LDA run on (010) ordered Si₀.₅Sn₀.₅ surface [Amm2, no. 38], 16.9 Å film, hydrogen-capped finished: ionization energy = 4.47 eV
vdW-DF-C09 run on (0001) Co₂Ru surface [P-3m1, no. 164], 6.2 Å film finished: magnetic moment = 0.93 μB per atom
HSE06@PBE run on (11-20) Be₂CaCS surface [P3m1, no. 156], 3.4 Å film finished: electron affinity = 1.51 eV
HSE03 run on rutile (TiO₂) finished: theoretical widest gap near the Fermi level = 3.026 eV, theoretical gap between filled and empty levels = 3.026 eV; vs observed: band gap = 3.06 eV (rutile, 298 K)
GGA-PBE run on AlGaInBSb₄ [Cm, no. 8], Ge substitutional on Ga (Ge_Ga), 1 in 4 finished: density of states within about 0.4 eV of the Fermi level = 0.154 states/eV per atom
GGA-PBEsol run on (010) VGeO₄ surface [Cmmm, no. 65], 12.9 Å film finished: work function = 5.33 eV
GGA-PBEsol run on Ga₃Al₂ScAs₆ [P31m, no. 157] finished: bulk modulus = 67 GPa
LDA run on (111) antifluorite PtK₂Br₆ surface, 17.3 Å film finished: electron affinity = 5.38 eV
HSE06 run on Ti₂BiNaO₆ [C2/m, no. 12] finished: theoretical band gap = 4.07 eV; vs observed: Na0.5Bi0.5TiO3 (alloy, R3c): optical gap = 3.03 eV (ceramic, UV-visible)
RPBE run on Si2GeC [P-4m2] (remark: doubtful: it includes the strain energy of another functional's geometry) finished: energy of mixing from SiC and SiGe in the F-43m structure = 432.1 meV/atom
LDA run on (100) Ag₂Mo₃ surface [C2/m, no. 12], 20.4 Å film finished: density of states within about 0.2 eV of the Fermi level = 0.709 states/eV per atom
r²SCAN run on ringwoodite (Mg₂SiO₄), neutral O vacancy (V_O), 28-atom cell finished: largest shift of a host atom = 0.088 Å
PBE+D3(BJ) run on laitakarite (Bi₄Se₃), neutral antisite Bi on the Se sublattice (Bi_Se) (6-fold site), 28-atom cell finished: mean outward shift of the defect site's first shell of neighbours = 0.060 Å, largest shift of a host atom = 0.169 Å
HSE06@PBE run on BiAsSe₂Te [R3m, no. 160], atomically thin sheet, 2 layers finished: theoretical smallest direct gap = 0.969 eV
GGA-PBEsol run on (010) ScYO₃ surface [P2₁/m, no. 11], 3.7 Å film finished: surface energy = 1.05 J/m²
RPBE run on ScSi₂NbTe₈ [Cm, no. 8], neutral Si vacancy (V_Si) (next to 1 Sc and 3 Te), 36-atom cell, from the pure elements (remark: doubtful: it includes the strain energy of another functional's geometry) finished: formation energy = 0.16 eV
GGA-PBE run on Ge3Si3N8 [R-3m], In substituting for Si, 1 in 6 finished: theoretical widest gap near the Fermi level = 1.744 eV, theoretical gap between filled and empty levels = 0.000 eV
MACE-MPA-0 (machine-learned potential) run on NiPtFeMn [P4mm, no. 99] finished: formation energy = -0.14 eV per atom
GGA-PBEsol run on B2 ZnCu, Li substitutional on Zn (Li_Zn), 25% Li finished: density of states within about 0.4 eV of the Fermi level = 0.267 states/eV per atom
RPBE run on zinc-blende GaAs [F-43m], (110) surface, 12.2 Å film finished: ionization energy = 4.87 eV; vs observed: ionisation energy = 5.47 eV ((110) face)
GGA-PBE run on (11-20) WZrN₂ surface [P-6m2, no. 187], 5.5 Å film finished: work function = 2.79 eV
r²SCAN run on AlN, (110)-oriented film, about 9 Å thick finished: ionization energy = 4.71 eV
SevenNet-0 (machine-learned potential) run on (11-20) Li₂FCl surface [P3m1, no. 156], 7.1 Å film finished: surface energy = 0.09 J/m²
PET-MAD-S 1.6 (machine-learned potential) run on InSc2N3 [I4/mmm] finished: volume = 11.8 Å³ per atom